Computed values

When LaTiFe4Si4 [C2/m, #12] (-1.5% uniaxial strain parallel to [010]) is calculated with PET-OMat-S (machine-learned potential), the atomic volume is 14.5 Å³ per atom.

When CuAu-ordered AgInSe2 ((110)-plane biaxial strain: -1.5%) is calculated with DFT (PBEsol) (remark: without LO-TO splitting), the highest phonon wavenumber at q = 0 (without LO–TO splitting) is 204 cm^-1. When unstrained AgInSe2 (I-42d) is measured, the highest zone-centre phonon is 219 cm⁻¹ (single crystal, polarised far-infrared reflectivity at room temperature).

When Pb2SnHgTe4 [I4/mmm] is calculated with DFT (PBE) (remark: doubtful: it includes the strain energy of another functional's geometry), the enthalpy of formation is -0.31 eV per atom.

We ran r2SCAN meta-GGA on Ta3Nb3C2N4 [Cm, #8] ((001)-plane biaxial strain: +1%) and found that its calculated band gap Eg is 0.00 eV.

When Hf2Zr3N5 [R-3m, #166] (-2.4% uniaxial strain parallel to [1-100]) is calculated with PET-OMAD-S (machine-learned potential), the E(ε) − E(0) is 6.479 meV/atom and the applied uniaxial stress (σ > 0 for tension) is -7.445 GPa.

When Ga4AlAs5 [Cm] (+1% uniaxial strain along [010]) is calculated with GFN1-xTB (tight binding), the E(ε) − E(0) is 0.512 meV/atom and the applied uniaxial stress (σ > 0 for tension) is 0.709 GPa.

When GeSe [P63mc] is calculated with DFT (PBE), the structural energy difference relative to the R3m form is 112.6 meV/atom.

We ran r2SCAN meta-GGA on Ge11Sn [Cm, #8] and found that its atomic volume is 23.8 Å³ per atom.